Within r2SCAN+rVV10, In<sub>2</sub>TeS (space group R-3m, No. 166) is found to have a N(E<sub>F</sub>) of 0.502 states/eV per atom and a mean Fermi speed of 7.792 10⁵ m/s.
rubidium silver bismuth chloride (space group P4/mmm, No. 123) was studied in PBE, where its E<sub>form</sub> equals -1.3 eV per atom.
Within PBE, RuSi2 (space group Fm-3m) (on the lattice of CoSi2) is found to have a N(E) within ~0.2 eV of E<sub>F</sub> of 0.603 states/eV per atom and a mean Fermi speed of 6.499 10⁵ m/s.
A sheet of TiMo3S6Se2 (+3% biaxial strain in its plane) was studied in MS2 (remark: doubtful), where its ionization potential equals 6.0 eV.
MgNaBO<sub>3</sub> (space group C2/c, No. 15) was studied in r2SCAN+rVV10 (remark: doubtful), where its hole effective mass (harmonic mean over directions) equals 1.651 mₑ.
Within PBEsol, Co<sub>4</sub>NbTa (space group P-6m2, No. 187) (remark: doubtful) is found to have a net magnetic moment μ of 0.1 Bohr magnetons per atom.
Within PBEsol, IGZO (space group R3m, No. 160) (ε_[11-20] = -1.5%, uniaxial) is found to have an E<sub>strained</sub> − E<sub>unstrained</sub> of 1.357 meV per atom and a uniaxial normal stress (compression negative) of -2.423 GPa.
Within PBEsol, cubic silver tantalate (-3% biaxial (001) strain at constant perpendicular cell length) (remark: without LO-TO splitting) is found to have an ω<sub>max</sub>(Γ) of 705 cm⁻¹.
Within SevenNet-0 (machine-learned potential), Ge3SSeTe (space group P3m1) is found to have an average volume per atom of 25 Å^3/atom.
Within optB88-vdW, barium monosilicide (space group Cmcm, No. 63) is found to have a N(E) within ~0.2 eV of E<sub>F</sub> of 0.319 states/eV per atom.
Within PBE0@PBE, Cd<sub>2</sub>SSe (space group P3m1, No. 156) is found to have a calculated min. direct gap of 2.333 eV.
TiSnS3Se (space group P3m1) was studied in r2SCAN+rVV10 (remark: doubtful: the gap is so narrow that the bands may be inverted), where its hole effective mass (harmonic mean over directions) equals 0.175 mₑ.
Within PBE, In<sub>6</sub>Au<sub>6</sub>Zr<sub>3</sub>Hf (space group I-42m, No. 121) ((001) plane strained biaxially by -1.6%) is found to have a N(E) within ~0.4 eV of E<sub>F</sub> of 0.642 states/eV per atom and a half-trace of the in-plane stress tensor (compression negative) of -2.404 GPa.
Within PBE+D3(BJ), CdI2-type hafnium disulfide (ε_[1-100] = +1%, uniaxial) is found to have a hole effective mass (harmonic mean over directions) of 0.662 mₑ, an E<sub>strained</sub> − E<sub>unstrained</sub> of 0.916 meV per atom and a uniaxial normal stress (compression negative) of 1.352 GPa.
Within WC, a 2D sheet of GaAl<sub>2</sub>In<sub>3</sub>Se<sub>6</sub> (biaxially strained in plane by +2.25%) (remark: doubtful) is found to have a CBM depth below vacuum of 4.6 eV.
TaNb3N4 (space group Pmm2) (+4.5% biaxial strain in the (001) plane, other dimensions held) was studied in PET-OMat-S (machine-learned potential), where its lowest Γ-point phonon frequency excluding acoustic modes (imaginary reported as negative) equals 142.3 cm⁻¹.
Within PBEsol, PdPtCoFe<sub>9</sub> (space group Pm, No. 6) (ε_[001] = -0.8%, uniaxial) is found to have a longest Pd bond length in the first coordination shell of 3.052 angstrom and a strain averaged over the two transverse directions of 0.303 %.
Within SevenNet-l3i5 (machine-learned potential), Sr<sub>8</sub>K<sub>2</sub>Si<sub>3</sub>S<sub>5</sub> (space group Fmm2, No. 42) (under 0.5 GPa) is found to have an average volume per atom of 29 Å^3/atom.
bismuth telluride (space group R-3m, No. 166) (+1% biaxial (0001) strain at constant perpendicular cell length) was studied in PBE+D3(BJ), where its mean nearest-neighbour distance equals 3.115 angstrom, its min. Te–1NN distance equals 3.081 angstrom and its longest Te bond length in the first coordination shell equals 3.253 angstrom.
Within LDA, SnNiAuIn (space group P3m1, No. 156) (remark: doubtful: it includes the strain energy of another functional's geometry) is found to have an E<sub>form</sub> of -0.3 eV per atom.
Within PBE, iron(III) niobate (space group I-4m2, No. 119) (remark: not the ground state) is found to have an average volume per atom of 13 Å^3/atom. Experimentally, FeNbO4 (P2/c) has a volume of 10.82 Å³/atom (diffraction).
WZrO<sub>5</sub> (space group I4mm, No. 107) was studied in PBEsol (remark: doubtful), where its hole effective mass (harmonic mean over directions) equals 1.561 mₑ.
Within r2SCAN, InScN<sub>2</sub> (space group C2/m, No. 12) ((001) plane strained biaxially by +4.5%) is found to have an average volume per atom of 13 Å^3/atom.
SnAuNi<sub>2</sub> (space group Cmcm, No. 63) ((001) plane strained biaxially by -1.2%) was studied in PBEsol, where its average volume per atom equals 14 Å^3/atom.